Computed values

| crystal | space group | functional | ⟨ħω_p⟩ [eV] | expt. |
|---|---|---|---|---|
| Hf2V3Si | No. 194 | r²SCAN, from the Fermi surface | 1.61 | - |
| TaW3 | No. 71 | r²SCAN, from the Fermi surface | 6.47 | - |
| Tm11S14 | Cm | r²SCAN, from the Fermi surface | 2.56 | - |
| Po2Te | No. 164 | r²SCAN, from the Fermi surface | 6.74 | - |
| BaAcH4 | No. 123 | r²SCAN, from the Fermi surface | 3.35 | - |
| IrTe2 | P-3m1 | r²SCAN, from the Fermi surface | 5.03 | plasma energy 4.84 eV (roughly, in the basal plane, at 300 K, by optical reflectance, on a single crystal) |
| SrHgZn4 | P-6m2 | r²SCAN, from the Fermi surface | 5.66 | - |
| Ag3SeS2 | I-4m2 | r²SCAN, from the Fermi surface | 4.68 | - |
| CaY2Te8Se2 | P-4m2 | r²SCAN, from the Fermi surface | 7.11 | - |
| Ba2Hg3S2 | P4/nmm | r²SCAN, from the Fermi surface | 2.03 | - |
| SrCaNi2H6 | No. 225 | r²SCAN, from the Fermi surface | 5.15 | - |
| LiZn5N4 | No. 111 | r²SCAN, from the Fermi surface | 3.06 | - |
| ScHf3 | No. 194 | r²SCAN, from the Fermi surface | 3.16 | - |
| C19H52Br | No. 25 | r²SCAN+rVV10, from the Fermi surface | 1.98 | - |
| Dy6MgSc2HfS14 | Pm | r²SCAN+rVV10, from the Fermi surface | 1.86 | - |
| Ni2TiTe2 | No. 51 | r²SCAN, from the Fermi surface | 2.62 | - |
| Sc2GeTe | No. 166 | r²SCAN, from the Fermi surface | 2.18 | - |
| Sc3Zr5N | P3m1 | r²SCAN, from the Fermi surface | 2.07 | - |
| Lu3HfN4 | No. 65 | r²SCAN, from the Fermi surface | 5.28 | - |
| Re4Al7Ge | No. 153 | r²SCAN, from the Fermi surface | 2.04 | - |
| Ag3Zn5Al3 | R3m | r²SCAN, from the Fermi surface | 5.77 | - |
| Ga3Al | Cm | r²SCAN, from the Fermi surface | 4.52 | - |
| V3Zn2N | P4132 | r²SCAN, from the Fermi surface | 1.44 | - |
| Ta3SeS8 | P21/m | r²SCAN, from the Fermi surface | 5.08 | - |
| HoScGa | No. 62 | r²SCAN, from the Fermi surface | 2.09 | - |
| ZrTi3 | No. 59 | r²SCAN, from the Fermi surface | 3.27 | - |
| Nd5Bi3 | P63/mcm | r²SCAN+rVV10, from the Fermi surface | 2.74 | - |
| Ti3PdN | No. 221 | r²SCAN, from the Fermi surface | 3.44 | - |
| Cs2Ta3Ru2MoTe6 | No. 6 | r²SCAN, from the Fermi surface | 0.90 | - |
| Lu3ZrN4 | C2/m | r²SCAN, from the Fermi surface | 4.41 | - |
| Cu3ZnGa3 | No. 166 | r²SCAN, from the Fermi surface | 6.45 | - |
| Ti4GeSi7 | P-1 | r²SCAN, from the Fermi surface | 2.95 | - |